* ordered In0.5Ga1.5O3 (R3): HSE06@PBE calculated lowest direct band-gap energy E_dir 3.892 eV [measured: In0.5Ga1.5O3 (alloy, monoclinic beta-Ga2O3 type (dominant), C2/m): band gap = 4.55 eV (film)]
* Tm5Ni2In4 (Pbam): DFT-PBE cell length a 7.911 Å, b 17.70 Å, cell length c 3.569 Å [measured: a = 7.834 Å (polycrystal, 295 K, powder XRD, on the paper's own axes)]